{"compound": "Ga2 In5 Sb7", "space_group": "R3m, #160", "method": "MACE-MPA-0 (machine-learned potential)", "elastic constant C44 [GPa]": 16.28, "Poisson's ratio (Hill average)": 0.306, "Vickers hardness (empirical estimate) [GPa]": 2.873, "longitudinal speed of sound in a polycrystal [km/s]": 3.546, "transverse speed of sound in a polycrystal [km/s]": 1.875, "elastic Debye temperature [K]": 192.0}
{"compound": "Ca1 Sb1 Se3", "space_group": "R-3, #148", "method": "HSE06+D3(BJ)", "calculated smallest direct gap [eV]": 2.289}
{"compound": "Hf1 Sc2 Zn6 Zr3", "space_group": "I4mm, #107", "method": "r2SCAN meta-GGA", "volume [Å³/atom]": 18.2}
{"compound": "Al4 C1 O4", "space_group": "Cmc2_1, #36", "system": "+2.25% shear, axes [010] and [100]", "expt.": "unstrained Al4 C1 O4 (orthorhombic): refractive index 2.01 (at 589 nm, greatest principal value)", "method": "DD-RSH-CAM", "onset of strong absorption (10 per μm) [eV]": 7.290, "reflectance at 589 nm [%]": 6.467, "refractive index at 589 nm": 1.682, "extinction coefficient at 589 nm": 0.000, "refractive index at 193 nm": 1.939, "extinction coefficient at 193 nm": 0.000}
{"compound": "rhombohedral As", "system": "+1% uniaxial deformation along [1-100]", "expt.": "unstrained As (R-3m): volume 21.52 Å³/atom (299 K, diffraction)", "method": "vdW-DF3-opt2", "volume [Å³/atom]": 22.2}
{"compound": "Na2 O1", "space_group": "Fd-3m, #227", "system": "(111) plane strained biaxially by -1%", "method": "HSE06 hybrid DFT", "calculated smallest direct gap [eV]": 2.369, "energy relative to the unstrained cell [meV/atom]": 0.502, "mean in-plane stress, positive in tension [GPa]": -0.196}
{"compound": "Ge1 O5 Sc2", "space_group": "C2/c, #15", "system": "+2% uniaxial deformation along [010]", "method": "r2SCAN meta-GGA", "static permittivity": 11.3}
{"compound": "WOCl2", "space_group": "C2/m", "method": "rev-vdW-DF2", "density of states within about 0.4 eV of the Fermi level [states/eV per atom]": 0.264}
{"compound": "Al3 Au1 Pr1", "space_group": "I4mm, #107", "method": "PET-OMat-S (machine-learned potential)", "shear modulus (Hill average) [GPa]": 43.83, "Young's modulus (Hill average) [GPa]": 112.4, "elastic constant C11 [GPa]": 133.7, "elastic constant C12 [GPa]": 46.20, "elastic constant C13 [GPa]": 70.63, "elastic constant C33 [GPa]": 134.4}
{"compound": "Ac1 H1 O1", "space_group": "R-3m, #166", "method": "GAM", "energy of formation [eV/atom]": -1.89}
{"compound": "In1 Na1 Se2", "space_group": "I-42d, #122", "expt.": "In1 Na1 Se2 (R-3m): volume 23.79 Å³/atom (diffraction)", "method": "TM", "remark": "doubtful: it relaxed to a cell whose proportions differ from the given one's by over 8%", "volume [Å³/atom]": 28.9}
{"compound": "Cs1 Na2 P1", "space_group": "Fm-3m, #225", "method": "PET-OMat-S (machine-learned potential)", "volume [Å³/atom]": 28.0}
{"compound": "K4NiPdS4", "space_group": "C2/m", "system": "-2.4% biaxial strain in the (001) plane", "method": "r2SCAN meta-GGA", "energy relative to the unstrained cell [meV/atom]": 5.768, "mean in-plane stress, positive in tension [GPa]": -1.623}
{"compound": "Ba2 O6 Ti1 W1", "space_group": "Fm-3m, #225", "system": "lattice fixed to that of Sr2WTiO6", "method": "HISS", "calculated band gap [eV]": 0.00}
{"compound": "S1 Se3 Ta1 W1", "space_group": "P-3m1, #164", "system": "at 8 GPa", "method": "DFT-LDA", "volume [Å³/atom]": 17.5}
{"compound": "tetragonal SrZrO3", "method": "r2SCAN meta-GGA", "calculated smallest direct gap [eV]": 4.266}